Simulation summary

- Bi2PS (R-3m): DFT-r2SCAN computed bandgap energy 0.00 eV
- Sc2AuIn (P4/mmm), at 1 GPa: HISS computed bandgap energy 0.00 eV
- TiSi2C3 (Pmm2, #25): TPSSh computed bandgap energy 1.83 eV
- CsSiS3 (P-1, #2), under uniaxial strain of +1.5% in the [100] direction, other dimensions fixed: DFT-HSE06 computed bandgap energy 3.32 eV
- ordered HgS0.8Te0.2 (I-4m2, #119): DFT-PBEsol computed bandgap energy 0.00 eV
- ordered MoS0.5SeTe0.5 (Pm, #6), ε_biax = +2% in the (001) plane, all other strains zero: HISS computed bandgap energy 1.21 eV
- ScInS3 (P21/m, #11): DD-RSH-CAM computed bandgap energy 3.38 eV
- MgBeCd4Se2Te4 (C2, #5), under uniaxial strain of -1% in the [010] direction: DFT-HSE06 computed bandgap energy 1.80 eV
- Lu2YBiO6 (R3, #146), constrained to the Lu2BiSbO6 lattice: DFT-PBEsol computed bandgap energy 3.17 eV
- YCuC2 (Amm2, #38): DFT (LDA) computed bandgap energy 0.00 eV
- V4CN (C2/m, #12), constrained to the Ta4CN lattice: DFT-HSE06 computed bandgap energy 0.00 eV
- V2WTi (Fm-3m, #225), P = 3 GPa: r2SCAN+SOC computed bandgap energy 0.00 eV
- ordered AlAs0.25Sb0.75 (Pmm2, #25): DFT-HSE06 computed bandgap energy 1.49 eV
- CuBiS2 (R-3m): DFT-r2SCAN computed bandgap energy 1.02 eV; vs measured: CuBiS2 (Pnma): band gap = 1.65 eV
- Rb4SSe (R-3m): mBJ computed bandgap energy 4.22 eV
- TaHfMoRh (P4mm): DFT-HSE06 computed bandgap energy 0.00 eV
- CaMgZn2Bi2N6 (P1, #1): DFT-PBEsol (remark: doubtful: the gap is so narrow that the bands may be crossed or inverted) computed bandgap energy 0.04 eV
- ordered Cd0.5Zn0.5Se (Cm, #8): BEEF-vdW computed bandgap energy 0.70 eV; vs measured: Cd0.5Zn0.5Se (alloy, F-43m): band gap = 2.1 eV (experimental value quoted from Adachi's 2009 compilation)
- La3YSe6 (P3m1): DFT-HSE06 computed bandgap energy 2.40 eV
- BaAuO2 (P63/mmc, #194), +1.12% [0001]/[11-20] shear strain: MVS computed bandgap energy 0.00 eV
- Ga3GeCN3 (Pm): DD-r2SCANH computed bandgap energy 3.63 eV
- rutile SnO2: evGW@r2SCAN computed bandgap energy 3.65 eV; vs measured: band gap = 3.59 eV (rutile)
- ordered Ga1.75Al0.25NP (P3m1, #156): DFT-r2SCAN computed bandgap energy 0.00 eV
- Cs3KBeBi2 (R3m, #160): DFT-HSE06 computed bandgap energy 1.14 eV
- LaPtAl3 (I4mm, #107): sX-LDA computed bandgap energy 0.00 eV
- Mg2Ge2P3Bi (C2): DFT-HSE06 computed bandgap energy 1.41 eV
- CuCdGaS3 (Cm, #8): HISS computed bandgap energy 2.03 eV
- AgCuGa2S2Te2 (C2): DFT-HSE06 computed bandgap energy 1.38 eV
- Ga4NP2As (Pmm2): DFT-HSE06 computed bandgap energy 1.01 eV
- MgSn3S2Se2 (R-3m, #166): DFT-HSE06 computed bandgap energy 0.00 eV
- NbNi3 (Pm-3m, #221): MS1 computed bandgap energy 0.00 eV
- La2GaSi2Ge (P-6m2, #187), constrained to the La2GaAl2Ge lattice: HSEsol+SOC computed bandgap energy 0.00 eV